{"formula": "CsMnIO₆", "sg": "P312", "xc": "r2SCAN meta-GGA", "density [g/cm^3]": 4.52, "ΔE vs. competing phases [meV per atom]": -1, "E_coh per atom [eV per atom]": 3.71}
{"formula": "MgCuBe intermetallic", "sg": "Imma", "xc": "r2SCAN meta-GGA", "volume per atom [Å³/atom]": 12.7}
{"formula": "ytterbium magnesium silicide YbMgSi", "sg": "Pnma", "xc": "DFT (PBE)", "volume per atom [Å³/atom]": 22.0}
{"formula": "mercury fluoride HgF₃", "sg": "Cmmm", "xc": "r2SCAN meta-GGA", "ΔH_f [eV per atom]": -1.24}
{"formula": "lithium molybdenum oxide Li₂MoO₄", "sg": "I4/mmm", "xc": "r2SCAN meta-GGA", "ΔH_f [eV per atom]": -2.16, "experiment": "Li2MoO4 (R-3): formation enthalpy = -1520 kJ/mol (298.15 K, National Bureau of Standards evaluation of thermochemical measurements)"}
{"formula": "rutile PtO₂", "sg": "P4₂/mnm", "xc": "HSE06+D3", "ΔH_f [eV per atom]": -0.43, "experiment": "PtO2 (phase not stated): formation enthalpy = -134 kJ/mol, or -0.464 eV/atom (298 K)"}
{"formula": "cesium beryllium arsenide Cs₂BeAs₂", "sg": "C2/c", "xc": "HSEsol", "volume per atom [Å³/atom]": 31.6}
{"formula": "rubidium beryllium antimonide RbBeSb", "sg": "P6₃/mmc", "xc": "HSE06 hybrid DFT", "calculated E_g [eV]": 1.22}
{"formula": "manganese tantalum nitride MnTa₂N₄", "sg": "Fd-3m", "xc": "r2SCAN meta-GGA", "volume per atom [Å³/atom]": 12.1}
{"formula": "Ba₂SnPoO₆", "sg": "I4/m", "xc": "r2SCANh", "calculated smallest direct band-gap energy E_g,dir [eV]": 3.83, "density [g/cm^3]": 7.53, "ΔE vs. competing phases [meV per atom]": 6}
{"formula": "yttrium manganese rhenium oxide YMn₂ReO₆", "sg": "P2₁", "xc": "r2SCAN meta-GGA", "density [g/cm^3]": 7.01, "E_coh per atom [eV per atom]": 5.85}
{"formula": "titanium manganese silicide Ti₂MnSi₂", "sg": "P4/mbm", "xc": "DFT (PBE)", "volume per atom [Å³/atom]": 14.2}